Computed values

- rhombohedral FeMn2SbO6 (space group R3): r²SCAN+U total magnetic moment per atom 0.50 Bohr magnetons per atom; vs experimental value: FeMn2SbO6 (ilmenite-type, Fe/Sb disordered, R-3): saturation moment per atom 0.435 μB (ceramic, 10 K, SQUID magnetometry)